Calculated properties

Task: estimate the vdW-DF3-opt1 result for tellurium at the magnesium position in rock-salt MgO (1 in 27) (remark: doubtful).
Answer: theoretical largest eigenvalue gap in the neighborhood of the Fermi level 2.116 eV
When undoped MgO (rock salt, Fm-3m) is measured, the band gap is 7.83 eV.

Q: What does PBEsol+D3(BJ) give for ordered Cd<sub>0.5</sub>Zn<sub>0.5</sub>Se<sub>0.5</sub>Te<sub>0.5</sub> in No. 1?
A: The theoretical largest eigenvalue gap in the neighborhood of the Fermi level is 0.563 eV and the theoretical HOMO-LUMO gap is 0.563 eV.

Task: estimate the HISS result for indium at the lutetium position in LuPO<sub>4</sub> in No. 88 (1 in 4).
Answer: theoretical largest eigenvalue gap in the neighborhood of the Fermi level 6.448 eV and theoretical HOMO-LUMO gap 6.448 eV
When undoped LuPO4 (I41/amd) is measured, the optical gap is 8.6 eV (host exciton creation energy).

Task: estimate the HSE12s result for a neutral Ge vacancy (site 1 of 2) in GeC in P2/m (32-atom cell).
Answer: theoretical largest eigenvalue gap in the neighborhood of the Fermi level 0.388 eV and theoretical HOMO-LUMO gap 0.388 eV